Simulation summary

crystal; space group; case; theory; remark; cell volume per atom [Å^3/atom]; measured
In2Si2O7; C2/m, #12; external pressure of 3 GPa; PBEsol; -; 11.8; In2Si2O7 (C2/m) at ambient pressure: volume = 11.89 Å³/atom (300 K, diffraction)
YCo4B; P6/mmm; no spin; PBEsol; -; 11.6; YCo4B (P6/mmm): volume = 12.54 Å³/atom (diffraction)
ordered W0.25Mo0.75S0.75Te1.25; Pm, #6; external pressure of 3 GPa; vdW-DF; -; 23.7; -
NiCo4Si10; Immm, #71; +1.6% (001) biaxial strain; MACE-MPA-0 (machine-learned potential); -; 13.3; -
TiCu; P-6m2; -; PBE; -; 14.5; TiCu (P4/mmm): volume = 14.08 Å³/atom (diffraction)
TaCuAl2; I-4m2; -; EAM (force field); doubtful: it relaxed to a cell whose proportions differ from the given one's by over 8%; 15.4; -
TaSe2; P63/mmc, #194; -; LDA; -; 20.9; volume = 21.58 Å³/atom (diffraction)
NiCoGeSi; P21, #4; uniaxial strain ε = +1.2% along [100]; PET-OMat-S (machine-learned potential); -; 12.0; -
ZrHf2Se6; P-3m1, #164; -; PET-OMat-S+D3(BJ) (machine-learned potential); -; 24.3; -
TlNbC2; P63mc; -; PBE; -; 16.5; -
ordered LiBr0.75Cl0.25; Pm-3m, #221; -; PET-MAD-S 1.6 (machine-learned potential); -; 19.5; -
AuTe2I; Pmma, #51; -; PBEsol; -; 29.9; volume = 30.24 Å³/atom (diffraction)
ordered PtGe0.25Si0.75; Pm, #6; -; PW91; -; 16.0; -
SnTi2Pb3O9; Pm, #6; -; PBEsol; -; 12.9; -
ordered BaHf0.25Zr0.25Ti0.5O3; I4/mmm, #139; -; PET-OMat-S (machine-learned potential); -; 14.1; -
VTaO5; Pmn21, #31; +1.6% (010) biaxial strain; WC; -; 13.1; unstrained VTaO5 (Pnma): volume = 16.19 Å³/atom (diffraction)
WHfEuKO6; F-43m, #216; -; MACE-MPA-0 (machine-learned potential); -; 13.7; -
Zr4AlN3; P63/mmc; -; PBE; -; 14.3; -
Al4CoPt3; R3, #146; -; r2SCAN; -; 13.9; -
NbGaO4; Cmmm, #65; -; PBEsol; -; 10.9; NbGaO4 (C2): volume = 12.59 Å³/atom (diffraction)
tetragonal MoMgSr2O6; -; uniaxial strain ε = -2.4% along [100]; PET-OMat-S (machine-learned potential); -; 12.5; unstrained MoMgSr2O6 (P-1): volume = 12.27 Å³/atom (diffraction)
YNaF4; R-3m, #166; uniaxial strain ε = +1% along [0001]; PET-MAD-S 1.6 (machine-learned potential); -; 13.9; -
cubic GaAs; -; uniaxial strain ε = -3% along [111]; PBE; -; 23.3; unstrained GaAs (F-43m): volume = 22.59 Å³/atom (diffraction)
VTi2HfO8; Pmmm, #47; uniaxial strain ε = -2% along [001]; CHGNet 0.3.0 (machine-learned potential); -; 11.0; -